Simulation summary

quartz (SiO2) in P3_121 | DFT (r2SCAN) (remark: doubtful: it includes the strain energy of another functional's geometry) | E_form: -2.93 eV per atom [observed: formation enthalpy -910.6 kJ/mol (298.15 K, CODATA key value)]
TiMo2CN2 in P-3m1 | DFT (PBE) (remark: doubtful: it includes the strain energy of another functional's geometry) | E_form: -0.57 eV per atom
VCoB2 in I-4m2 | DFT (LDA) | density of states within about 0.2 eV of the Fermi energy: 0.495 states/eV per atom
Sr3Zr2SnO9 in P4/mmm, at p = 4 GPa | DFT (r2SCAN) | volume: 13.7 Å³ per atom
TaNbO5 in P2/m, +1.2% equibiaxial strain in (001) | optB88-vdW | computed electronic band gap: 2.51 eV
ordered InSe0.75S0.25 in Pm | PBE0@PBE | computed minimum direct energy gap: 1.694 eV
InGaSbAs in P3m1 | DFT (LDA) | volume: 28.1 Å³ per atom
Ru2Co2NiSi10 in R3m | AM05 | density of states within about 0.4 eV of the Fermi energy: 0.350 states/eV per atom
ordered MoSe1.5Te0.5 in P3m1, -1% equibiaxial strain in (0001) | WC | computed minimum direct energy gap: 1.200 eV [observed: MoSe1.5Te0.5 (alloy, P63/mmc): optical gap 1.42 eV (1 layer, photoluminescence peak)]
HfMoS4 in Pm, +2% equibiaxial strain in (001) | DFT (LDA) | density of states within about 0.2 eV of the Fermi energy: 0.574 states/eV per atom
Ga2PSb in P-4m2 | PBEsol+D3(BJ) (remark: without LO-TO splitting) | maximum zone-center phonon frequency (no LO-TO splitting): 341 cm⁻¹
LuSi2TaO8 in I-4, -1.2% equibiaxial strain in (001) | MACE-MPA-0+D3(BJ) (machine-learned potential) | strain energy per atom: 4.322 meV atom⁻¹ | avg. in-plane stress (+ = tension): -5.916 GPa
ordered LuIn1.5Ga1.5 in Pmm2 | PET-OMAD-S (machine-learned potential) | minimum optical phonon frequency ω_min at the Γ point (imaginary modes negative): 53.53 cm⁻¹
ordered NaMg0.5Cd0.5 in P6_3/mmc, +4.5% uniaxial strain parallel to [1-100] | MACE-MPA-0 (machine-learned potential) (remark: without LO-TO splitting) | maximum zone-center phonon frequency (no LO-TO splitting): 183 cm⁻¹
SrCa6Cd in P4/mmm, -0.8% equibiaxial strain in (001) | DFT (PBEsol) | cell length a: 5.570 Å | lattice parameter c: 9.636 Å | calculated density: 2.446 g/cm³ | mean nearest-neighbour (NN) spacing: 3.574 Å | d_min(Cd–first shell): 3.455 Å | longest center-to-vertex distance in the Cd coordination polyhedron: 3.455 Å
Cs2Al2Br3Cl3 in Fmm2 | PBEsol+D3(BJ) | computed minimum direct energy gap: 1.863 eV